Computed values

PtAgCu2 (Pmm2) by r²SCAN → cell volume per atom 14.0 A^3/atom
NaLiSe (F-43m) by r2SCAN+D3(BJ) → cell volume per atom 21.7 A^3/atom
ZrGeSi4N8 (C2/m) by GGA-PBEsol → cell volume per atom 9.5 A^3/atom
Ni6Al2In7 (R3) by GGA-PBE → cell volume per atom 17.4 A^3/atom
ordered Cd0.4Zn0.6S (R3m) by PBEsol+D3(BJ) → cell volume per atom 21.2 A^3/atom
TiCoSi4 (Amm2) by GGA-PBEsol → cell volume per atom 12.7 A^3/atom
ordered LiAgSnSb0.5As1.5 (Fmm2) by PET-OMat-S (machine-learned potential) → cell volume per atom 24.9 A^3/atom
Mo (molybdenum) by GGA-PBE → cell volume per atom 15.8 A^3/atom; vs measured: volume = 15.57 Å³/atom (diffraction)
ZrW2N3 (Cmc2_1) by PET-MAD-S 1.6 (machine-learned potential) → cell volume per atom 10.8 A^3/atom
TiSi (titanium monosilicide) (Fm-3m) by GGA-PBE → cell volume per atom 16.5 A^3/atom
beta-Ga2Se3 (Cc) by PET-OMAD-S (machine-learned potential) → cell volume per atom 24.3 A^3/atom; vs measured: volume = 24.56 Å³/atom (diffraction)
K4HgAs2 (R-3m) by r²SCAN → cell volume per atom 38.1 A^3/atom; vs measured: volume = 37.93 Å³/atom (diffraction)
ordered Mg0.5Cd0.5Te (Cm) by WC → cell volume per atom 34.2 A^3/atom
Ga6AsN5 (P31m) by PW91 → cell volume per atom 13.6 A^3/atom
SnSiO4 (Cmmm) by GGA-PBE → cell volume per atom 10.3 A^3/atom
Zr3SiO8 (P-43m) by MACE-MPA-0+D3(BJ) (machine-learned potential) → cell volume per atom 10.9 A^3/atom
β-Si3N4 (P63/m) by LDA → cell volume per atom 10.3 A^3/atom; vs measured: volume = 10.40 Å³/atom (295 K, diffraction)
MgScGe2 (Amm2) by PET-OMat-S (machine-learned potential) → cell volume per atom 19.5 A^3/atom
zinc-blende CdS (F-43m) by GGA-PBEsol → cell volume per atom 24.8 A^3/atom; vs measured: volume = 24.81 Å³/atom (diffraction)
tetragonal BaO2 (I4/mmm) by PET-MAD-S 1.6 (machine-learned potential) → cell volume per atom 16.5 A^3/atom; vs measured: volume = 16.33 Å³/atom (diffraction)
GaAlInH9 (P3m1) by GGA-PBE → cell volume per atom 11.8 A^3/atom
ordered AlP0.5As0.5 (R3m) by GGA-PBE → cell volume per atom 22.2 A^3/atom
ordered In0.5Ga0.25Al0.25N (Cm) by GFN1-xTB (tight binding) → cell volume per atom 14.8 A^3/atom
WPdSi (Pnma) by GGA-PBE → cell volume per atom 14.8 A^3/atom
PtNi3 (C2/c) by PET-OMat-S (machine-learned potential) → cell volume per atom 12.2 A^3/atom
CoCuAl2 (P4/mmm) by PET-OMat-S (machine-learned potential) → cell volume per atom 12.4 A^3/atom
Mn2B (dimanganese boride) (I4/mcm) by GGA-PBE (remark: doubtful) → cell volume per atom 8.8 A^3/atom; vs measured: volume = 9.29 Å³/atom (diffraction)
beta1-NiZn (P4/mmm) by r²SCAN → cell volume per atom 11.6 A^3/atom; vs measured: volume = 12.19 Å³/atom (diffraction)
CuGaSeS (P4/mmm) by SevenNet-0 (machine-learned potential) → cell volume per atom 17.6 A^3/atom
Pt4Pd (C2/m) by PET-MAD-S 1.6 (machine-learned potential) → cell volume per atom 15.3 A^3/atom
NaLaAg2Zn2 (Cm) by GGA-PBEsol → cell volume per atom 21.3 A^3/atom
Hf4Zr2Ni3Pt3Ge6 (Pmm2) by r²SCAN → cell volume per atom 18.0 A^3/atom